Simulation summary

In experiments on ZnBr2 (I41/acd), a = 11.389, c = 21.773 Å (diffraction). Within PBE+D3, ZnBr2 (zinc bromide) [I41/acd] is found to have a cell parameter a of 11.274 Å and a lattice parameter c of 21.922 Å. When BP (F-43m) is measured, the zone-centre TO phonon is 799 cm⁻¹ (zincblende, 298 K, Raman scattering). Within AM05, c-boron phosphide is found to have a zone-center TO phonon frequency of 814 cm^-1. When HgIn2Se4 (I-4) is measured, the band gap is 1.58 eV (experimental column of Table 2). Within DD-RSH-CAM with spin-orbit coupling, HgIn2Se4 [I-4] (on the r2SCAN+rVV10 structure) is found to have a computed minimum direct band gap of 1.61 eV. As measured, PbTl4Te3 (I4/mcm) has a = 8.849, c = 13.059 Å (diffraction). PbTl4Te3 [I4/mcm] was studied in optB86b-vdW, where its cell parameter a equals 8.876 Å and its lattice parameter c equals 13.191 Å. In experiments on SrCl2 (Fm-3m), the C44 is 9.72 GPa. fluorite-type strontium chloride was studied in HSE06+D3, where its elastic modulus C33 equals 76.8 GPa, its elastic modulus C44 equals 10.6 GPa and its elastic modulus C66 equals 10.6 GPa. monoclinic bismuth iron molybdate (at the r²SCAN equilibrium geometry) was studied in HSE06 (remark: on the structure from r²SCAN, of the electrons alone, at long wavelengths), where its n equals 2.26 and its birefringence δ equals 0.0964. MnAl2O4 spinel [Fd-3m] was studied in r²SCAN+rVV10, where its energy required to separate the solid into free neutral atoms equals 6.17 eV/atom. In the lab, Tl3AsS4 (Pnma) shows a band gap of 1.8 eV. Tl3AsS4 fangite was studied in vdW-DF3-opt2, where its computed electronic band gap equals 1.29 eV. Al2NiY [Cmcm] was studied in vdW-DF2, where its ΔHf equals -0.67 eV/atom. Within vdW-DF-cx, FeSi-type AlPt is found to have a mean atomic volume of 14.5 Å3/atom. Measurements on BN (F-43m) find a shear modulus of 409 GPa (cubic), a Young's modulus of 909 GPa (cubic, polycrystal, 298 K), a Poisson's ratio of 0.12 (cubic, polycrystal, 298 K), a C11 of 820 GPa and a C12 of 190 GPa (cubic, 298 K). Within vdW-DF2, c-boron nitride is found to have an isotropic modulus of rigidity of 365 GPa, a polycrystalline Young's modulus E of 811 GPa, an aggregate Poisson's ratio of 0.109, an elastic modulus C11 of 759 GPa, an elastic modulus C12 of 139 GPa and an elastic modulus C13 of 139 GPa. When Ir2Nd (Fd-3m) is measured, the formation enthalpy is -202.8 kJ/mol (powder, direct synthesis calorimetry). Ir2Nd [Fd-3m] was studied in PBE, where its ΔHf equals -0.68 eV/atom.